Calculated properties

| crystal | space group | system | functional | result | measured |
|---|---|---|---|---|---|
| VWN$_2$ | Pmm2 | - | DFT-PBEsol | lattice constant a 2.745 angstrom; cell length b 2.801 angstrom; lattice parameter c 4.826 angstrom; mass density 11.76 g/cm3; average nearest-neighbor distance ⟨d$_{NN}$⟩ 2.106 angstrom | - |
| CoNi2Ge6 | I4/mmm | -1% biaxial strain in the (001) plane | DFT-PBE | lattice constant a 4.009 angstrom; lattice parameter c 17.37 angstrom; mass density 7.282 g/cm3; average nearest-neighbor distance ⟨d$_{NN}$⟩ 2.461 angstrom; min. Ni–1NN distance 2.472 angstrom; longest Ni–neighbour distance in the first coordination sphere 2.493 angstrom | - |
| MoReS$_4$ | P-3m1 | pressurized to 4 GPa | PBE+D3(BJ) | lattice constant a 3.096 angstrom; lattice parameter c 23.13 angstrom; mass density 7.098 g/cm3; average nearest-neighbor distance ⟨d$_{NN}$⟩ 2.385 angstrom; min. Re–1NN distance 2.376 angstrom; longest Re–neighbour distance in the first coordination sphere 2.404 angstrom | - |
| Sr$_2$TiZrO$_6$ | P4/mmm | - | DFT-PBEsol | lattice constant a 4.036 angstrom; lattice parameter c 8.002 angstrom; mass density 5.228 g/cm3; average nearest-neighbor distance ⟨d$_{NN}$⟩ 2.134 angstrom | - |
| Sr$_2$AgAuP$_2$ | P-6m2 | - | DFT-PBE | lattice constant a 4.395 angstrom; lattice parameter c 8.485 angstrom; mass density 6.340 g/cm3; average nearest-neighbor distance ⟨d$_{NN}$⟩ 2.794 angstrom | - |
| ordered Si$_{0.5}$Ge$_{0.5}$ | Pmma | (001) biaxial strain, ε = -1% | DFT-PBE | lattice constant a 3.917 angstrom; cell length b 3.923 angstrom; lattice parameter c 5.637 angstrom; mass density 3.862 g/cm3; average nearest-neighbor distance ⟨d$_{NN}$⟩ 2.394 angstrom; min. Si–1NN distance 2.375 angstrom | - |
| B$_2$NP | R3m | - | DFT (LDA) | lattice constant a 2.876 angstrom; lattice parameter c 14.34 angstrom; mass density 3.231 g/cm3; average nearest-neighbor distance ⟨d$_{NN}$⟩ 1.673 angstrom; min. P–1NN distance 1.836 angstrom; longest P–neighbour distance in the first coordination sphere 1.950 angstrom | - |
| TiNiSi-type MnNiGe | - | - | DFT-PBE | lattice constant a 6.007 angstrom; cell length b 3.660 angstrom; lattice parameter c 7.104 angstrom | a = 6.041, b = 3.717, c = 7.078 Å (100 K, synchrotron powder XRD, on the paper's own axes) |
| CrZrF$_6$ | Fm-3m | - | DFT-PBE | lattice constant a 8.250 angstrom; mass density 3.043 g/cm3; average nearest-neighbor distance ⟨d$_{NN}$⟩ 2.038 angstrom | - |
| Sm3YFe8P8 | P4/mmm | - | DFT-PBE | lattice constant a 3.832 angstrom; lattice parameter c 19.53 angstrom | - |
| InGa$_3$N$_3$Sb | P3m1 | (0001) biaxial strain, ε = +1% | rev-vdW-DF2 | lattice constant a 3.235 angstrom; lattice parameter c 14.31 angstrom; mass density 6.241 g/cm3; average nearest-neighbor distance ⟨d$_{NN}$⟩ 2.100 angstrom; min. In–1NN distance 2.258 angstrom; longest In–neighbour distance in the first coordination sphere 2.258 angstrom | - |
| platinum dibismuthide | P31m | - | DFT-PBE | lattice constant a 6.689 angstrom; lattice parameter c 6.309 angstrom; mass density 12.49 g/cm3; average nearest-neighbor distance ⟨d$_{NN}$⟩ 2.817 angstrom; min. Bi–1NN distance 2.771 angstrom; longest Bi–neighbour distance in the first coordination sphere 2.870 angstrom | a = 6.571, c = 6.171 Å (trigonal layered, noncentrosymmetric P31m, single crystal, single-crystal X-ray diffraction); PtBi2 (pyrite, Pa-3): density 13.526 g/cm³ (298 K) |